compound; symmetry; system; lab value; functional; remark; cell volume per atom [Å³ per atom]
cadmium zinc telluride (Cd₂ZnTe₃); I-4m2; -; -; Stillinger-Weber (force field); -; 32.0
BaSrTi2O6; I4mm; -2.4% biaxial strain in the (001) plane; -; MACE-MPA-0 (machine-learned potential); -; 12.9
TiAl3N4; P-43m; -; -; DFT-r2SCAN; -; 11.0
molybdenum tin telluride (MoSn₂Te₆); R-3; -; -; rev-vdW-DF2; -; 29.8
tantalum niobium oxide (TaNbO₅); Cm; (001)-plane biaxial strain: -0.75%; -; DFT-PBE; -; 18.2
titanium oxide (TiO₂); Pnma; -; TiO2 (P42/mnm): volume = 10.40 Å³/atom (diffraction); DFT-PBE; -; 17.0
PbSnO3; P4mm; -; PbSnO3 (Fd-3m): volume = 15.39 Å³/atom (diffraction); r2SCAN+rVV10; -; 13.6
PdAu6BiIn2; P3m1; -; -; DFT-PBE; -; 22.0
hcp Ni; P6₃/mmc; -; Ni (Fm-3m): volume = 10.94 Å³/atom (diffraction); SCAN; -; 10.4
simple cubic Ge; Pm-3m; -; Ge (Fd-3m): volume = 22.63 Å³/atom (diffraction); DFT-r2SCAN; -; 19.2
Ru-Co-Sn compound RuCoSn₂; P2₁; (010)-plane biaxial strain: -1%; -; DFT-PBE; -; 16.8
magnesium hafnium oxide (MgHfO₃); Cmce; -; -; MACE-MPA-0 (machine-learned potential); -; 12.4
WZ GaAs; -; -; GaAs (F-43m): volume = 22.59 Å³/atom (diffraction); PBEsol+D3; -; 22.8
B2 MgAu; -; -; volume = 17.48 Å³/atom (diffraction); PET-OMat-S (machine-learned potential); -; 18.0
Cs₂SeBr₆; Fm-3m; (001)-plane biaxial strain: -0.5%; -; PET-OMat-S (machine-learned potential); -; 38.4
Ti-Mn compound TiMn₂; P6₃/mmc; -; volume = 13.38 Å³/atom (diffraction); RPBE; -; 12.9
D022 TiAl₃; -; -2.4% uniaxial strain parallel to [110]; -; EAM (force field); doubtful: it relaxed to a cell whose proportions differ from the given one's by over 8%; 17.0
low-temperature Li₃AsO₄; -; -; -; DFT-PBEsol; -; 10.4
niobium tungsten silicide (NbW₂Si₆); Fmmm; +1% uniaxial strain parallel to [001]; -; CHGNet 0.3.0 (machine-learned potential); -; 14.1
KMgYN2; P-4m2; at 3 GPa; -; MACE-MPA-0 (machine-learned potential); -; 19.9
Cd₂Hg₂STe₃; Pm; (100)-plane biaxial strain: -2.4%; -; Stillinger-Weber (force field); -; 30.7
hafnium zirconium titanium nitride (HfZrTi₄N₆); P3m1; -; -; PET-OMat-S (machine-learned potential); -; 10.4
Hf-Nb-Fe compound HfNbFe₄; F-43m; -; -; DFT-PBE; -; 13.6
Th₂P₂SeS; P2₁/m; -; -; DFT-PBEsol; -; 21.6
Au3Ag3Sn2; Pmm2; -; -; DFT-PBEsol; -; 18.9
lanthanum copper aluminum oxide (LaCu₂AlO₄); C2/m; 5 GPa; -; DFT-PBEsol; -; 13.1
Hf-Ni compound Hf₂Ni; I4/mcm; -; volume = 17.95 Å³/atom (diffraction); DFT-PBEsol; -; 17.2
Ba-Sn compound Ba₂Sn₃; Immm; (010)-plane biaxial strain: -0.8%; -; PET-OMat-S (machine-learned potential); -; 36.5
In4PN3; P-43m; -; -; optB86b-vdW; -; 18.0
lithium tantalum niobium oxide (Li₂TaNbO₆); C2; -; -; MACE-MPA-0+D3(BJ) (machine-learned potential); -; 12.0
BaSr2Sn3O9; P4/mmm; -; -; DFT-r2SCAN; -; 13.7
copper bromide (Cu₂Br₃); R-3c; -; -; PET-OMat-S (machine-learned potential); -; 22.1